Simulation summary

* AlInScN3 (Imm2): DFT (PBE) cell volume per atom 11.1 Å^3/atom
* ordered ZnSe0.25Te0.75 (Pm): MACE-MPA-0+D3(BJ) (machine-learned potential) cell volume per atom 27.1 Å^3/atom
* NbTa2K3O9 (P4/mmm): MACE-MPA-0 (machine-learned potential) cell volume per atom 13.2 Å^3/atom
* B2 ZnY (Pm-3m): DFT (PBEsol) cell volume per atom 21.8 Å^3/atom [measured: volume 22.90 Å³/atom (diffraction)]
* rhodium dioxide (RhO2) (P42/mnm): PET-MAD-S 1.6 (machine-learned potential) cell volume per atom 10.4 Å^3/atom
* ordered Sn0.5Ge0.5S (Cm), (001) in-plane biaxial strain of +0.75%: MACE-MPA-0 (machine-learned potential) cell volume per atom 23.4 Å^3/atom
* Li4Na2HgPb (P4/mmm), +1.6% biaxial strain in the (001) plane: BLYP cell volume per atom 21.8 Å^3/atom
* Sn3TiS2Se6 (P3m1): DFT-LDA cell volume per atom 23.2 Å^3/atom